Computed values

Ru2GeSi (P2_1, #4) was studied in PET-OMat-S (machine-learned potential), where its bulk modulus equals 179 GPa.
ZnCd2SeTe2 (P3m1, #156) was studied in PBEsol, where its bulk modulus equals 47 GPa.
Al3NPAs (P3m1) was studied in PBEsol, where its bulk modulus equals 94 GPa.
NbTiSr2O6 (P4/mmm, #123) was studied in SevenNet-l3i5 (machine-learned potential), where its bulk modulus equals 163 GPa.
Within PET-OMat-S (machine-learned potential), Ga2In2SbAs3 (R3m, #160) is found to have a bulk modulus of 47 GPa.
Within PET-MAD-S 1.6 (machine-learned potential), InBPAs (P-4m2) is found to have a bulk modulus of 93 GPa.
Within MACE-MPA-0+D3(BJ) (machine-learned potential), LiZnBiS4 (I-4) (at 0.5 GPa) (remark: doubtful: it relaxed to a cell whose proportions differ from the given one's by over 8%) is found to have a bulk modulus of 41 GPa.
SiGe (R-3m, #166) (at the lattice parameters of SiSn) was studied in GFN1-xTB (tight binding), where its bulk modulus equals 57 GPa.
Os (P63/mmc) was studied in optB86b-vdW, where its bulk modulus equals 421 GPa. In the lab, Os (P63/mmc) shows a bulk modulus of 380 GPa (hcp, 298 K, annealed).
cubic diamond (carbon) was studied in MACE-MPA-0 (machine-learned potential), where its bulk modulus equals 359 GPa. As measured, it has a bulk modulus of 444.8 GPa (diamond, single crystal, natural isotopic composition, 1.1% 13C, Brillouin scattering).
Within MACE-MPA-0 (machine-learned potential), Co8Ta3Mo (P3m1, #156) is found to have a bulk modulus of 221 GPa.
Within PBEsol, Ba2OsAlO6 (Fm-3m) (remark: not the ground state) is found to have a bulk modulus of 173 GPa.
Within RPBE, rock-salt hafnium nitride (Fm-3m, #225) is found to have a bulk modulus of 262 GPa. Experimentally, it has a bulk modulus of 260 GPa.
α-tungsten(VI) oxide (P4/nmm, #129) was studied in PET-OMAD-S (machine-learned potential), where its bulk modulus equals 173 GPa. Experiment gives WO3 (P21/c) a bulk modulus of 27 GPa.
Sn6Cu2Ag3Co (P-3m1, #164) was studied in MACE-MPA-0 (machine-learned potential), where its bulk modulus equals 63 GPa.
PtNiCu2 (C2/m) was studied in EAM (force field), where its bulk modulus equals 179 GPa.
Au7LiO4 (C2/m, #12) was studied in SevenNet-l3i5 (machine-learned potential), where its bulk modulus equals 81 GPa.
Within PBEsol, K3NaSe2O8 (P-3m1) (on the lattice of K3NaS2O8) is found to have a bulk modulus of 48 GPa.
ZnGe2HfO5 (P3m1, #156) was studied in r2SCAN+rVV10, where its bulk modulus equals 55 GPa.
hafnium germanate (Pc, #7) was studied in SevenNet-l3i5 (machine-learned potential), where its bulk modulus equals 197 GPa. Experiment gives HfGeO4 (I41/a) a bulk modulus of 242 GPa (high-pressure angle-dispersive powder X-ray diffraction).
Within PET-MAD-S 1.6 (machine-learned potential), ZrHfH4 (Fd-3m, #227) is found to have a bulk modulus of 105 GPa.
Ag2S (Cmcm) was studied in PBE, where its bulk modulus equals 25 GPa.
Within PET-OMat-S (machine-learned potential), WVTi (Imma, #74) is found to have a bulk modulus of 170 GPa.
MoW3O8 (P-6m2, #187) was studied in r2SCAN+rVV10, where its bulk modulus equals 118 GPa.
Within LDA, germanium-I is found to have a bulk modulus of 68 GPa. Experimentally, it has a bulk modulus of 75 GPa (diamond, single crystal, adiabatic).
Within PBEsol, Ca3AsBr3 (Pm-3m) is found to have a bulk modulus of 38 GPa.
Within PET-MAD-S 1.6 (machine-learned potential), Na2Ag2SeTe (P4mm) is found to have a bulk modulus of 35 GPa.
TaSiC2 (R3m) was studied in MACE-MPA-0 (machine-learned potential), where its bulk modulus equals 166 GPa.
Within PET-OMat-S (machine-learned potential), Ir3Ta (Pm-3m, #221) (at the lattice parameters of ZrIr3) is found to have a bulk modulus of 264 GPa.
Al2GaScN4 (P-42m, #111) was studied in SevenNet-l3i5 (machine-learned potential), where its bulk modulus equals 158 GPa.
PbGaV6 (Pm-3, #200) was studied in PET-OMat-S (machine-learned potential), where its bulk modulus equals 139 GPa.
Co3PtSi4 (R3) was studied in SevenNet-l3i5 (machine-learned potential), where its bulk modulus equals 228 GPa.